Simulation summary

We ran r²SCAN on PdPt4FeSb (P4/mmm, No. 123) and found that its density of states within about 0.4 eV of the Fermi level is 0.482 states/eV per atom and its largest spin moment on one atom is 3.595 μB. When Ir8Li3ZnGe4 (I4/mmm) is calculated with r2SCAN+SOC, the density of states within about 0.4 eV of the Fermi level is 0.228 states/eV per atom. Experimentally, FeP (MnP-type orthorhombic, helimagnetic, Pnma) has an ordered moment of 0.37 μB (for Fe, neutron diffraction). We ran GGA-PBEsol on FeP (I4/mmm, No. 139) and found that its density of states within about 0.4 eV of the Fermi level is 1.185 states/eV per atom and its largest spin moment on one atom is 1.648 μB. Measurements on Mn0.50Zn0.50 (alloy, β1, CsCl type, Pm-3m) find an ordered moment of 3.4 μB (for Mn, canted, total Mn moment, neutron diffraction). When MnZn (P4/mmm) (spins parallel) is calculated with PBEsol+SOC, the density of states within about 0.4 eV of the Fermi level is 0.756 states/eV per atom, the largest spin moment on one atom is 2.798 μB and the largest orbital moment on one atom, in size is 0.006 μB. When C8H24Cl2AgN4O8 (P-1, No. 2) is calculated with rVV10, the density of states within about 0.4 eV of the Fermi level is 0.060 states/eV per atom. When Mo2VPb2Se10 (P-3m1, No. 164) is calculated with HSE, the density of states within about 0.4 eV of the Fermi level is 0.465 states/eV per atom, the spin polarisation near the Fermi level is 20.09 % and the largest spin moment on one atom is 1.796 μB. When V2PtSe6 (C2/m, No. 12) (spin-restricted) is calculated with OFR2, the density of states within about 0.4 eV of the Fermi level is 0.606 states/eV per atom. We ran MS2 on RhFeCaP2 (C2, No. 5) and found that its density of states within about 0.4 eV of the Fermi level is 0.335 states/eV per atom. We ran GGA-PBEsol on Ga2Al4N3As3 (P3m1) (-0.8% uniaxial strain along [1-100]) and found that its density of states within about 0.4 eV of the Fermi level is 0.113 states/eV per atom, its energy relative to the unstrained cell is 0.333 meV/atom and its uniaxial stress, positive in tension is -0.863 GPa. We ran GGA-PBEsol on Ni4Ti3 (R-3, No. 148) (under an applied pressure of 6 GPa) and found that its density of states within about 0.4 eV of the Fermi level is 0.873 states/eV per atom. When Ga2CuPd4Mn (P4/mmm, No. 123) is calculated with r²SCAN, the density of states within about 0.4 eV of the Fermi level is 0.351 states/eV per atom and the largest spin moment on one atom is 3.953 μB. When Sc5Co4Sb (P4/mmm) (spins ferromagnetic) is calculated with HSE, the density of states within about 0.4 eV of the Fermi level is 0.328 states/eV per atom, the spin polarisation near the Fermi level is 8.09 % and the largest spin moment on one atom is 1.457 μB.